Calculated properties

We ran DFT-r2SCAN on Al4SnO7 in Pmn21 and found that its net moment is 0.00 μB/atom.

When full-Heusler Ni2MnAl is calculated with r2SCAN, from the optical spectrum, the plasma energy of the free electrons is 6.84 eV.

When dirubidium chromate (Rb2CrO4) in Pnma is calculated with strained cells' levels (r2SCAN, without spin-orbit coupling), the electrons' deformation potential is 0.8 eV.

When CuInSnS4 in Imma is calculated with DFT-HSE06, the calculated least direct gap is 1.51 eV. When CuInSnS4 (I-4) is measured, the band gap is 1.4 eV (nanostructure, UV-vis absorption).

When skippenite (Bi2TeSe2) in R-3m is calculated with r2SCAN+rVV10, the lattice thermal conductivity along a at 300 K by the Boltzmann equation in r2SCAN is 2.17 W/(m K), the lattice thermal conductivity along b at 300 K by the Boltzmann equation in r2SCAN is 2.17 W/(m K), the lattice thermal conductivity along c at 300 K by the Boltzmann equation in r2SCAN is 0.79 W/(m K), the free path beyond which half of the heat is carried at 300 K by the Boltzmann equation in r2SCAN is 23.0 nm, the mean lattice thermal conductivity with one isotope of each element at 300 K by the Boltzmann equation in r2SCAN is 1.71 W/(m K) and the share of the heat-carrying phonons' scattering that is by four-phonon collisions at 300 K by the Boltzmann equation in r2SCAN is 7.3 %. Measurements on it find a thermal conductivity of 1.45 W/(m K) (n-type) and a thermal conductivity of 1.45 W/(m K) (n-type, conductivity 8.3e4 S/m).

We ran r2SCANh, of the electrons alone, at long wavelengths on HfSnO4 in P2/c and found that its birefringence is 0.055 and its refractive index is 2.011.

We ran r2SCAN+rVV10 on BiSb3S6 in P21/m and found that its calculated band gap is 1.45 eV.

When CuBe2AlTe4 in I-42m is calculated with AMSET without the carriers' screening of phonons (r2SCAN's bands fitted to HSE06's, with spin-orbit coupling), the share of polar phonons in the pure crystal's scattering of electrons at 900 K is 90 %, the ratio of the best axis's peak power factor with electrons at 900 K by AMSET to the worst axis's at that doping is 1.3, the peak power factor with electrons at 900 K by AMSET along the best axis is 53.0 μW/(cm K²), the conductivity with 10¹⁹ electrons per cm³ at 900 K by AMSET is 53 S/cm and the mobility with 10¹⁹ electrons per cm³ at 900 K by AMSET is 33 cm²/(V s).

We ran Boltzmann equation in the hybrid HSE06 on Ruddlesden-Popper Ba2ZrO4 in I4/mmm and found that its share of the lattice thermal conductivity that is tunnelling between modes at 300 K by the Boltzmann equation in HSE06 is 9.86 %, its ratio of the best direction's lattice thermal conductivity to the worst's at 300 K by the Boltzmann equation in HSE06 is 1.33, its lattice thermal conductivity in its worst direction at 300 K by the Boltzmann equation in HSE06 is 2.65 W/(m K), its mean width of the phonons, as a share of their frequency, in HSE06 at 300 K is 5.3 % and its mean lattice thermal conductivity in HSE06 at 300 K is 3.23 W/(m K).

We ran HSE06+D3 on Ag2CdSiTe3S in Cm and found that its net moment is 0.00 μB/atom.

We ran DFT-r2SCAN on Hf3Co2Si3 in Cmcm and found that its volume is 15.0 Å³/atom.

We ran DFT-r2SCAN on adelite CaMg(AsO4)(OH) and found that its shear modulus is 57 GPa and its Young's modulus is 142 GPa.

When La4SiO2 in Cmcm is calculated with r2SCAN+rVV10, the volume is 22.4 Å³/atom.

When the BaPd2Sb2(111) surface in P4/nmm is calculated with DFT-r2SCAN, the work function is 3.76 eV.

We ran DFT-HSE06 on NaSi3BO8 in P-1 and found that its calculated least direct gap is 7.28 eV.

We ran phonons at Γ and the response to a field (r2SCAN) on Cu2GaAlS4 in I-4 and found that its static permittivity, as AMSET was given it is 8.8 and its polar phonon's effective energy is 46 meV.